Computed values

1. terbium ruthenium telluride Tb₅Ru₂Te₂ (space group Cmcm): r²SCAN cell volume per atom 26 Å³ per atom
2. Y₂AsBr₂ (space group P3̄m1): r²SCAN cell volume per atom 29 Å³ per atom
3. zinc aluminum sulfide Zn₃Al₂S₆ (space group R3): r2SCAN+rVV10 cell volume per atom 20 Å³ per atom
4. ThOTe (space group P4/nmm): HSE cell volume per atom 24 Å³ per atom [measured: volume = 21.47 Å³/atom (diffraction)]